DFT results

## Sc2Ge2Te5 in P3m1, P3m1 order with 36% unlike pairs
rev-vdW-DF2 results
average volume per atom: 29 Å3/atom

## NiPt3Si4 in Pm, (001) in-plane biaxial strain of -1%
PBE results
average volume per atom: 14 Å3/atom

## LiInH2F2 in R3m, under an applied pressure of 4 GPa
PBEsol results
average volume per atom: 10 Å3/atom

## NiMn3N in Pm-3m
PBEsol results
average volume per atom: 10 Å3/atom
experimental value: volume 11.74 Å³/atom (diffraction)

## Pb2ZrNbO6 in P4/mmm, -1.5% uniaxial strain along [001]
PBE results
average volume per atom: 14 Å3/atom

## ordered In0.5Ga0.5AlSe3 in Pm
PBEsol results
average volume per atom: 26 Å3/atom

## Zn3AuMn4 in P4/mmm
PBE results
average volume per atom: 15 Å3/atom

## GeTiO4 in P-3m1
PBEsol results
average volume per atom: 23 Å3/atom

## HfZr in P-6m2, +1.5% biaxial strain in the (0001) plane
PBEsol results
average volume per atom: 22 Å3/atom

## Al2Li3 in R-3m, (0001) in-plane biaxial strain of +1%
RPBE results
average volume per atom: 17 Å3/atom

## gamma-Fe
r2SCAN results
remark: not the ground state; doubtful
average volume per atom: 12 Å3/atom
experimental value: volume 11.89 Å³/atom (diffraction)

## Si7C in P3m1, +0.8% [11-20] uniaxial strain
Tersoff (force field) results
average volume per atom: 18 Å3/atom